Calculated properties

When orthorhombic Ba2MgAl7 in C222, #21 is calculated with r2SCAN+rVV10, the enthalpy of formation is -0.3 eV atom⁻¹.
We ran r2SCAN+rVV10 on trigonal SrCa2O3 in P-3m1, #164 and found that its enthalpy of formation is -3.2 eV atom⁻¹.
When cubic MnCo in Pm-3m, #221 is calculated with r2SCAN+rVV10, the enthalpy of formation is -0.1 eV atom⁻¹.
When Nb5Cu in P4/mmm is calculated with r2SCAN meta-GGA, the enthalpy of formation is 0.0 eV atom⁻¹.
We ran r2SCAN meta-GGA on monoclinic Sr5FeMo4O15 in C2/m, #12 and found that its enthalpy of formation is -2.6 eV atom⁻¹.
We ran r2SCAN+rVV10 on Hf5Si3 in P63/mcm and found that its enthalpy of formation is -0.8 eV atom⁻¹. Experimentally, Hf5Si3 (P63/mcm) has a formation enthalpy of -559 kJ/mol (298 K).
We ran r2SCAN+rVV10 on cubic Cs15RbTa8I48 in F-43m, #216 and found that its enthalpy of formation is -1.1 eV atom⁻¹.
When chalcopyrite lithium aluminum telluride is calculated with HSE06+D3, the enthalpy of formation is -0.8 eV atom⁻¹.
When LaAuAs2 in Fmm2 is calculated with r2SCAN meta-GGA, the enthalpy of formation is -0.9 eV atom⁻¹.
We ran r2SCAN meta-GGA on tetragonal MnFeGa2 in P4/mmm, #123 and found that its enthalpy of formation is -0.2 eV atom⁻¹.
We ran r2SCAN meta-GGA on Pt2TiSi in Cmcm and found that its enthalpy of formation is -0.9 eV atom⁻¹.
We ran r2SCAN meta-GGA on Cu2InGaTe4 in I-4 and found that its enthalpy of formation is -0.4 eV atom⁻¹.
We ran r2SCAN+rVV10 on orthorhombic LiCaN in Pnma, #62 and found that its enthalpy of formation is -0.8 eV atom⁻¹. Experimentally, LiCaN (Pnma) has a formation enthalpy of -217 kJ/mol (powder, high-temperature oxide melt drop solution calorimetry).
When La8Ga7CrO24 in P-1 is calculated with HSE06 hybrid DFT, the enthalpy of formation is -2.8 eV atom⁻¹.
When 1T'-TaTe2 in C2/m is calculated with vdW-DF3-opt2, the enthalpy of formation is -0.4 eV atom⁻¹.
When rhombohedral GdCo12B6 in R-3m, #166 is calculated with r2SCAN meta-GGA, the enthalpy of formation is -0.2 eV atom⁻¹.
When eitelite Na2Mg(CO3)2 is calculated with r2SCAN meta-GGA, the enthalpy of formation is -2.0 eV atom⁻¹.
We ran r2SCAN meta-GGA on B1 yttrium nitride and found that its enthalpy of formation is -2.0 eV atom⁻¹. When YN (Fm-3m) is measured, the formation enthalpy is -71.5 kcal/mol (fcc, 298 K).
We ran r2SCAN+rVV10 on tetragonal AcBiTe in I4/mmm, #139 and found that its enthalpy of formation is -1.4 eV atom⁻¹.
When orthorhombic Hg8Cd23OsTe32 in P222, #16 is calculated with r2SCAN+rVV10, the enthalpy of formation is -0.4 eV atom⁻¹.
We ran r2SCAN meta-GGA on monoclinic CrZrNbTe4 in Cm, #8 and found that its enthalpy of formation is -0.6 eV atom⁻¹.
We ran r2SCAN meta-GGA on monoclinic Mg2Si2AsP3 in C2, #5 and found that its enthalpy of formation is -0.5 eV atom⁻¹.
We ran r2SCAN meta-GGA on Ti4ZnC3 in P63/mmc and found that its enthalpy of formation is -0.8 eV atom⁻¹.
When trigonal Cd3Te2S in P3m1, #156 is calculated with r2SCAN+rVV10, the enthalpy of formation is -0.6 eV atom⁻¹.